Experiment gives unstrained HfSiO4 (I41/amd) a highest zone-centre phonon of 1022 cm⁻¹ (powder, Raman spectroscopy). When cubic HfSiO4 (No. 216) (under biaxial strain of +2% in the (001) plane, other dimensions fixed) is calculated with PBE (remark: without LO-TO splitting), the highest Γ-point phonon frequency is 994 cm^-1. We ran PET-OMAD-S (machine-learned potential) on KZnSb (P63mc) (on the lattice of KSnSb) (remark: without LO-TO splitting) and found that its highest Γ-point phonon frequency is 228 cm^-1. We ran PBEsol on trigonal ordered Mg0.5Zn0.5O (No. 156) ((0001) biaxial strain, ε = -0.75%) (remark: without LO-TO splitting) and found that its highest Γ-point phonon frequency is 543 cm^-1. Experimentally, C (diamond, Fd-3m) has a highest zone-centre phonon of 1332 cm⁻¹ (single crystal, Raman). When hexagonal diamond (C) is calculated with PBEsol (remark: without LO-TO splitting), the highest Γ-point phonon frequency is 1310 cm^-1. When rock salt TiN (No. 225) is calculated with PBE (remark: without LO-TO splitting), the highest Γ-point phonon frequency is 507 cm^-1. When tetragonal Al2Cu (No. 139) (under 12 GPa) is calculated with SevenNet-l3i5 (machine-learned potential) (remark: doubtful: it relaxed to a cell whose proportions differ from the given one's by over 8%; without LO-TO splitting), the highest Γ-point phonon frequency is 388 cm^-1. When trigonal ordered Sn0.2Si0.8C (No. 156) ((0001) biaxial strain, ε = -0.8%) is calculated with PBEsol (remark: without LO-TO splitting), the highest Γ-point phonon frequency is 924 cm^-1. We ran PBE on ZrTaN2 (P-3m1) (remark: without LO-TO splitting) and found that its highest Γ-point phonon frequency is 470 cm^-1. We ran SevenNet-0+D3(BJ) (machine-learned potential) on monoclinic K2PbGeO4 (No. 5) (remark: without LO-TO splitting) and found that its highest Γ-point phonon frequency is 666 cm^-1. When orthorhombic Ta3Ge2Si4 (No. 42) is calculated with MACE-MPA-0 (machine-learned potential) (remark: without LO-TO splitting), the highest Γ-point phonon frequency is 308 cm^-1. We ran PET-MAD-S 1.6 (machine-learned potential) on orthorhombic ordered Hf0.5Ti0.5B (No. 26) (remark: without LO-TO splitting) and found that its highest Γ-point phonon frequency is 693 cm^-1. When NaNbS2 (P63/mmc) (-3% biaxial strain in the (10-10) plane) is calculated with PBE (remark: without LO-TO splitting), the highest Γ-point phonon frequency is 420 cm^-1.